Q: What does PET-OMat-S (machine-learned potential) give for Li₄Sr₄As₃P (space group Pm, No. 6) (at 1 GPa)?
A: The volume is 22.5 Å³ per atom.

Task: estimate the PBEsol result for Sn4Ge10SiC (space group P1) (-0.75% biaxial strain in the (001) plane).
Answer: volume 23.5 Å³ per atom

Q: What does r2SCAN give for Sc₄Co₂NiZn (space group R3̄m, No. 166)?
A: The volume is 15.9 Å³ per atom.

Task: estimate the PBEsol result for Tl₄O₅Te (space group I4/m, No. 87).
Answer: volume 17.9 Å³ per atom

Task: estimate the r2SCAN+D3(BJ) result for C4H12Pb (space group Pnma).
Answer: volume 10.0 Å³ per atom

Task: estimate the SCAN+rVV10 result for Rb₅AuO₂Se (space group P4/mmm, No. 123).
Answer: volume 31.7 Å³ per atom

Q: What does HSE06 give for SrPbSn2O6 (space group I-42m)?
A: The volume is 13.3 Å³ per atom.

Task: estimate the r2SCAN result for AgCu₂Br₄ (space group P4̄2m, No. 111) (at 1 GPa).
Answer: volume 26.0 Å³ per atom

Task: estimate the BLYP result for CdInSbS (space group R3m, No. 160).
Answer: volume 33.2 Å³ per atom

Task: estimate the PET-OMat-S (machine-learned potential) result for Gd₃Ag₃Si₂Ge (space group P6̄2m, No. 189).
Answer: volume 21.1 Å³ per atom

Task: estimate the HSE12s result for MnGe (space group P6/mmm) (spins ferromagnetic) (remark: doubtful).
Answer: volume 19.6 Å³ per atom

Q: What does r2SCAN give for ZnIn₂PbAs₄ (space group I4̄2m, No. 121)?
A: The volume is 27.5 Å³ per atom.

Q: What does r2SCAN give for NbMn₂Ga (space group Fm3̄m, No. 225) (AFM, alternating (110) planes)?
A: The volume is 14.5 Å³ per atom.

Task: estimate the BEEF-vdW result for Pt₂Cu₃ (space group I4/mmm, No. 139).
Answer: volume 13.8 Å³ per atom

Task: estimate the PET-OMat-S (machine-learned potential) result for ScBi₂AlGaN₅ (space group Cm, No. 8).
Answer: volume 15.2 Å³ per atom

Q: What does HSEsol give for Nb5Co2 (space group I4/mmm)?
A: The volume is 15.3 Å³ per atom.

Task: estimate the SevenNet-0 (machine-learned potential) result for TiPtNiHg (space group I-4m2) (remark: doubtful: it relaxed to a cell whose proportions differ from the given one's by over 8%).
Answer: volume 15.7 Å³ per atom

Q: What does r2SCAN+rVV10 give for YNiPb (space group P63/mmc)?
A: The volume is 21.0 Å³ per atom.

Q: What does HSE06 give for AgGe₂P₃ (space group Imm2, No. 44)?
A: The volume is 20.9 Å³ per atom.

Task: estimate the SCAN result for Pb7SiC4 (space group P3m1).
Answer: volume 24.5 Å³ per atom

Task: estimate the SG4 result for Ti₄NbGa₃ (space group I4/mmm, No. 139).
Answer: volume 15.6 Å³ per atom

Task: estimate the r2SCAN result for SrAuCu₄ (space group P6̄m2, No. 187).
Answer: volume 17.0 Å³ per atom

Task: estimate the rev-vdW-DF2 result for NbMo₂S₃Se₃ (space group P3m1, No. 156) (+0.5% [11̄00] uniaxial strain).
Answer: volume 19.5 Å³ per atom

Task: estimate the PBEsol result for Mg₂Zn₃S₅ (space group Imm2, No. 44).
Answer: volume 20.5 Å³ per atom

Task: estimate the vdW-DF-cx result for Co (space group Fm3̄m, No. 225).
Answer: volume 10.4 Å³ per atom
Experimentally, it has a volume of 11.17 Å³/atom (diffraction).

Q: What does HSE06 give for Y₃PSb₂ (space group P3̄m1, No. 164) (-0.75% (0001) biaxial strain)?
A: The volume is 26.9 Å³ per atom.

Q: What does LDA give for Pd₇Pb (space group Fm3̄m, No. 225)?
A: The volume is 15.0 Å³ per atom.

Task: estimate the MACE-MPA-0 (machine-learned potential) result for VNi₇ (space group Fm3̄m, No. 225).
Answer: volume 11.1 Å³ per atom

Task: estimate the PBEsol result for BaMo₂O₄ (space group Imma, No. 74).
Answer: volume 13.5 Å³ per atom

Q: What does rev-vdW-DF2 give for Sr₂SeI₂ (space group P3̄m1, No. 164)?
A: The volume is 38.5 Å³ per atom.

Task: estimate the Stillinger-Weber (force field) result for Hg₈SeTe₇ (space group Fmm2, No. 42).
Answer: volume 33.0 Å³ per atom

Q: What does r2SCAN give for TiAg₆Al₅ (space group Cmmm, No. 65)?
A: The volume is 16.4 Å³ per atom.